Computed values

compound; space group; case; theory; remark; result; experiment
zirconium monosilicide (ZrSi); Cmmm; -; r2SCAN; doubtful: it includes the strain energy of another functional's geometry; energy of formation -0.55 eV/atom; ZrSi (phase not stated): formation enthalpy = -154.9 kJ/mol
Mo3WS4Te4; Pm; +3% biaxial strain in the (001) plane, other dimensions held; rev-vdW-DF2; -; "hole mass (harmonic mean over directions) 0.991 m_e; energy relative to the unstrained cell 22.82 meV/atom; mean in-plane stress, positive in tension 5.401 GPa"; -
TiWTe8; P422; -; PBEsol; -; energy of formation -0.22 eV/atom; -
ordered Sc0.5Al0.5N; Cm; -1.5% biaxial strain in the (010) plane; PET-MAD-S 1.6+D3(BJ) (machine-learned potential); -; volume 11.9 Å³/atom; -
SnTiBa2O6; Amm2; +2.4% uniaxial strain along [001]; PBEsol+U; -; calculated band gap 1.71 eV; -
fluorite-type cobalt disilicide; Fm-3m; -; PBEsol; -; "density of states at the Fermi level 0.339 states/eV per atom; mean Fermi velocity 7.606 10⁵ m/s; shear modulus (Hill average) 73.15 GPa; Young's modulus (Hill average) 195.0 GPa; elastic constant C11 262.0 GPa; elastic constant C12 160.8 GPa"; Young's modulus = 160 GPa, C11 = 225 GPa (single crystal, 298 K, ultrasonic), C12 = 138 GPa (single crystal, 298 K, ultrasonic)
MgZnO2; P-4m2; +1.2% biaxial strain in the (001) plane; PBEsol; -; mean electron mass 0.26 m_e; -
KSrVO4; Pnma; +3% biaxial strain in the (100) plane; PBEsol; doubtful; hole mass (harmonic mean over directions) 2.671 m_e; -
15R-zinc(II) sulfide; R3m; -; PBE; -; volume 20.2 Å³/atom; volume = 19.85 Å³/atom (15-layer polytype, diffraction)
Ba2CeMoSe6; P4/mmm; -; PBEsol; doubtful; net moment 0.15 μB/atom; -
Fe2KF6; C2/c; -; PBE+U; -; volume 16.2 Å³/atom; -
SnSi3O8; C2; -; WC; -; calculated band gap 3.50 eV; -
ZnCuSe2; Pmc2_1; -; PBE; -; density of states within about 0.2 eV of the Fermi level 0.645 states/eV per atom; -
rock-salt ScN; Fm-3m; -; r2SCAN; without LO-TO splitting; top optical phonon 306 cm-1; ScN (Fm-3m): highest zone-centre phonon = 340.7 cm⁻¹ (film, spectroscopic ellipsometry)
NbHf2O6; P-3m1; +3% biaxial strain in the (0001) plane; PBEsol; -; "energy relative to the unstrained cell 15.16 meV/atom; mean in-plane stress, positive in tension 7.816 GPa"; -
Zn2Pb3S3Se2; R3m; -; SevenNet-l3i5 (machine-learned potential); -; energy of formation -0.50 eV/atom; -